DFT results

## trigonal ScInN2 (P3m1, no. 156), Pb_Sc (site 1 of 3), 1 in 9
DFT (LDA) results
remark: doubtful: the moment doesn't fit the electron count, so bands are partly filled on this k-mesh
net μ_spin per cell: 0.875 μB
largest local magnetic moment (spin contribution): 0.155 μB

## rhombohedral SiP (R-3m, no. 166), ultrathin sheet, 1 layer
HISS results
theoretical energy band gap: 2.8 eV
experiment: bulk SiP (Cmc21): band gap = 1.71 eV

## orthorhombic Au7AgIn6Sn2 (Pmm2, no. 25), neutral Au_In (site 4 of 4), 32-atom cell, from the pure elements
DFT-PBEsol results
formation enthalpy: 0.6 eV

## rhombohedral Y2SiSe (R-3m, no. 166), (10-10) surface plane, 3.5 Å film
PET-OMat-S (machine-learned potential) results
surface energy σ: 1.2 J m-2

## L10 VRh, (110) surface plane, 9.5 Å film
DFT (r2SCAN) results
work function φ: 4.5 eV

## infinite-layer CaCuO2
vdW-DF3-opt2 results
DOS near EF (about ±0.4 eV): 0.180 states/eV per atom

## orthorhombic ZrTi5Ga2C2 (Amm2, no. 38)
DFT (r2SCAN) results
DOS near EF (about ±0.4 eV): 0.627 states/eV per atom
mixing energy relative to Ti3GaC and Zr3GaC in the Cmcm structure: 15.02 meV/atom

## tetragonal La4HfAs5 (I4, no. 79)
DFT (r2SCAN) results
DOS near EF (about ±0.2 eV): 0.234 states/eV per atom

## monoclinic Nb9Pd25Au2 (C2, no. 5), far pair
hybrid DFT (HSE06) results
remark: doubtful: it includes the strain energy of another functional's geometry
E(pair) − E(isolated defects): 0.082 eV

## MgCd2Zn4Te7 (R3m), neutral Mg-on-Zn antisite (site 1 of 4), 42-atom cell
r2SCAN+D3(BJ)-ATM+SOC results
theoretical largest Eg near the Fermi energy: 1.135 eV
theoretical electronic gap between occupied and empty levels: 1.135 eV

## tetragonal Sc4AsS3 (I4/mmm, no. 139), (100) surface plane, 13.1 Å film
hybrid DFT (HSE06) results
remark: doubtful
DOS near EF (about ±0.2 eV): 0.448 states/eV per atom

## trigonal Co2Ni2Cu (P-3m1, no. 164), (10-10) surface plane, 4.3 Å film
PBEsol+SOC results
work function φ: 4.6 eV

## rhombohedral TiTaCo3Cu (R3m, no. 160)
optB86b-vdW results
DOS near EF (about ±0.4 eV): 1.344 states/eV per atom

## monoclinic RbGaP (C2/m, no. 12), neutral Vac_Rb, 36-atom cell, from the pure elements
DFT (r2SCAN) results
formation enthalpy: 1.0 eV

## KMnCl3 (P4/mbm), (100) surface, 3.4 Å film
HSE03 results
remark: not the ground state
VBM depth below vacuum: 6.0 eV

## monoclinic Zr5Ni2 (C2/c, no. 15)
DFT-PBEsol results
cell volume per atom: 19 Å³/atom

## Au16Al7Ge (Cmmm), middle pair
DFT (r2SCAN) results
minimum distance between the two germanium atoms: 4.769 angstrom

## monoclinic Ca3Ni2Ga3 (C2/m, no. 12), (010) surface plane, 8.2 Å film
HSEsol results
remark: doubtful: it includes the strain energy of another functional's geometry
surface energy σ: 1.2 J m-2

## tetragonal Ag2CuPTe4 (I-4, no. 82), Au_Ag (site 2 of 2), 1 in 8
hybrid DFT (HSE06) results
theoretical largest Eg near the Fermi energy: 0.372 eV
theoretical electronic gap between occupied and empty levels: 0.372 eV

## monoclinic Y2Cr2C3 (C2/m, no. 12), B_C (3-fold site), 1 in 12
OFR2 results
remark: doubtful: it includes the strain energy of another functional's geometry
ΔE_sub: 0.4 eV

## tetragonal Ni6SiS2 (I4mm, no. 107), (100) surface plane, 6.9 Å film
DFT (r2SCAN) results
average nearest-neighbor distance ⟨dNN⟩: 2.190 angstrom
slab thickness between the outermost nuclei: 5.812 angstrom
shortest nearest-neighbor distance: 2.091 angstrom

## tetragonal WRhPtNi (I-4m2, no. 119), Zn_Pt, 1 in 8
AM05 results
remark: doubtful: it includes the strain energy of another functional's geometry
ΔE_sub: 0.9 eV

## cubic HfV3N4 (Pm-3m, no. 221)
PBEsol+DMFT results
highest long-lived on-site d-electron moment in the paramagnetic (PM) phase: 0.893 μB
max. instantaneous d moment: 1.925 μB
ratio of the quasiparticle effective mass to the band mass: 2.193

## hexagonal CaLa2Ag6 (P6/mmm, no. 191)
DFT-PBEsol results
ΔEf: -0.3 eV atom⁻¹